VZr2CN2 [P3m1] / r²SCAN / density of states within about 0.2 eV of the Fermi level 0.394 states/eV per atom
IrAl3 [P63/mmc], -4.5% biaxial strain in the (0001) plane / SevenNet-l3i5 (machine-learned potential) / volume 15.0 Å³/atom
CoNiGe2 [P4/mmm] / r²SCAN / net moment 0.23 μB/atom
rock-salt rubidium iodide, at 4 GPa / GW (G₀W₀@PBE) / calculated band gap 6.28 eV; vs experiment: RbI (rocksalt, Fm-3m) at ambient pressure: band gap = 6.1 eV
B2 ScPt [Pm-3m] / r²SCAN / density of states within about 0.2 eV of the Fermi level 0.517 states/eV per atom / mean Fermi velocity 8.469 10⁵ m/s / Drude plasma energy (mean over directions) 7.461 eV / resistivity times mean free path, ρλ (mean over directions) 7.503 10⁻¹⁶ Ω m²
InAl2P2As [I-4m2], -1.5% biaxial strain in the (001) plane / PBEsol (remark: without LO-TO splitting) / top optical phonon 430 cm-1
α-sodium molybdate / AM05 (remark: without LO-TO splitting) / top optical phonon 892 cm-1; vs experiment: highest zone-centre phonon = 888 cm⁻¹ (cubic spinel, powder, 300 K, Raman spectroscopy)
antiperovskite Na3OI / PBEsol / bulk modulus 32 GPa
SnSi3 [P3m1], -0.8% biaxial strain in the (0001) plane / RPBE / energy relative to the unstrained cell 1.560 meV/atom / mean in-plane stress, positive in tension -1.280 GPa
Ta2NbN3 [P-6m2] / PBEsol (remark: without LO-TO splitting) / top optical phonon 629 cm-1
Au [Fm-3m], -2% biaxial strain in the (001) plane / PBE / resistivity times mean free path, ρλ (in the basal plane) 8.704 10⁻¹⁶ Ω m² / resistivity times mean free path, ρλ (along c) 8.483 10⁻¹⁶ Ω m² / mean in-plane stress, positive in tension -1.856 GPa
PtCu3 [Pm-3m] / PBEsol (remark: doubtful) / electron-phonon coupling constant λ 0.126 / electrons' mean free path at 300 K 28.57 nm
antifluorite lithium selenide, -2% biaxial strain in the (111) plane / PBEsol / calculated smallest direct gap 3.433 eV
SnSiO3 [R-3] / PBEsol / mean electron mass 0.85 m_e
B2 IrAl [Pm-3m], -1.5% biaxial strain in the (001) plane, other dimensions held / PBEsol / density of states within about 0.2 eV of the Fermi level 0.242 states/eV per atom / Drude plasma energy (mean over directions) 4.392 eV / Drude plasma energy (in the basal plane) 4.280 eV / Drude plasma energy (along c) 4.607 eV / resistivity times mean free path, ρλ (mean over directions) 23.43 10⁻¹⁶ Ω m² / resistivity times mean free path, ρλ (in the basal plane) 26.28 10⁻¹⁶ Ω m²
3R-CuRhO2, +1.6% biaxial strain in the (0001) plane / HSE06 / calculated band gap 2.22 eV; vs experiment: unstrained CuRhO2 (3-layer polytype, R-3m): band gap = 1.9 eV (powder, absorption edge in diffuse reflectance)